First-principles data

Formula; Theory; Remark; Highest Γ-point phonon frequency [cm⁻¹]; lab value
MnP-type NiSi; GFN1-xTB (tight binding); "doubtful: it relaxed to a cell whose proportions differ from the given one's by over 8%; without LO-TO splitting"; 290; NiSi (Pnma): highest zone-centre phonon = 398 cm⁻¹ (film, Raman scattering at room temperature)